DFT results

PBE0@PBE gives Ga2AsBr (R3m, No. 160) (+1% (0001) biaxial strain) (remark: doubtful: the step to a band edge, which was taken from another method's bands, may not hold here) a calculated smallest direct gap of 2.353 eV.
DFT (PBEsol) predicts that HgGeSe2 (Pmn2_1, No. 31) (under biaxial strain of +2.4% in the (001) plane, other dimensions fixed) has a calculated smallest direct gap of 0.472 eV.
GLLB-SC gives HfO2 (P42/nmc) (-3.6% biaxial strain in the (100) plane, other dimensions held) a calculated smallest direct gap of 7.501 eV. In the lab, unstrained HfO2 (monoclinic, P21/c) shows a smallest direct gap of 5.61 eV (powder, 300 K, diffuse reflectance).
DFT (LDA) gives cubic CsPbF3 (Pm-3m, No. 221) (under uniaxial strain of +1.5% in the [001] direction) a calculated smallest direct gap of 2.522 eV.
HSE06@PBE gives GeBr4 (P-43m, No. 215) (+4.5% (001) biaxial strain) a calculated smallest direct gap of 3.751 eV.
HSE06@PBE predicts that KBiHf2O6 (Pmm2, No. 25) has a calculated smallest direct gap of 4.910 eV.
HSE06+D3(BJ)-ATM predicts that ZrTiN2O (Cc) (-2% biaxial strain in the (001) plane) has a calculated smallest direct gap of 3.061 eV.
DFT (PBEsol) predicts that RbLiTa2O6 (Fm-3m, No. 225) (pressure: 2.5 GPa) has a calculated smallest direct gap of 2.152 eV.
DFT (LDA) predicts that InAlO3 (R32, No. 155) (-3.6% (10-10) biaxial strain) has a calculated smallest direct gap of 2.924 eV.
hybrid DFT (HSE06) gives Zn2NBr (P3m1, No. 156) a calculated smallest direct gap of 1.196 eV. Experiment gives Zn2NBr (Pna21) a band gap of 3.28 eV.
HSE06@PBE predicts that Sn2Si3 (C2/m, No. 12) (+3.6% shear, axes [001] and [010]) has a calculated smallest direct gap of 0.760 eV.
HSE06@PBE predicts that Hf3Si3N8 (Pm, No. 6) has a calculated smallest direct gap of 3.517 eV.
r2SCAN+D3(BJ) predicts that Ga6P5As (Cm) has a calculated smallest direct gap of 1.868 eV.
PBEsol0 predicts that Tl3SbTe3 (R3m) has a calculated smallest direct gap of 1.643 eV.
DFT (r2SCAN) predicts that hexagonal WSi2 (+2.4% (0001) biaxial strain) (remark: doubtful: the gap is so narrow that the bands may be crossed or inverted) has a calculated smallest direct gap of 0.465 eV.
DFT (PBE) predicts that La2ScAlO6 (P4/mmm, No. 123) has a calculated smallest direct gap of 2.941 eV.
DFT (PBE) gives ScGaO3 (R3c, No. 161) a calculated smallest direct gap of 3.544 eV.
DFT (r2SCAN) gives In5GaN6 (P31m, No. 157) a calculated smallest direct gap of 0.418 eV.
hybrid DFT (HSE06) gives α-TiNBr a calculated smallest direct gap of 1.601 eV.
HSE06@PBE gives CaCdAsI (Pmm2, No. 25) (under uniaxial strain of +1% in the [001] direction) a calculated smallest direct gap of 2.036 eV.
mBJ gives SnMgSiGeN4 (Cm, No. 8) (-1% (001) biaxial strain) a calculated smallest direct gap of 2.370 eV.
HSE06@PBE gives HfZr3O8 (Pmm2, No. 25) (+3% (001) biaxial strain) a calculated smallest direct gap of 5.648 eV.
DFT (LDA) predicts that BN (Fmm2, No. 42) (under uniaxial strain of -1.2% in the [100] direction) has a calculated smallest direct gap of 4.442 eV. In experiments on BN (hexagonal (h-BN), P63/mmc), the smallest direct gap is 6.45 eV (film, doped, 300 K, photocurrent excitation spectroscopy).
B3PW91 gives zincblende ZnS (F-43m, No. 216) a calculated smallest direct gap of 3.321 eV. Experiment gives it a band gap of 3.68 eV (cubic, 298 K).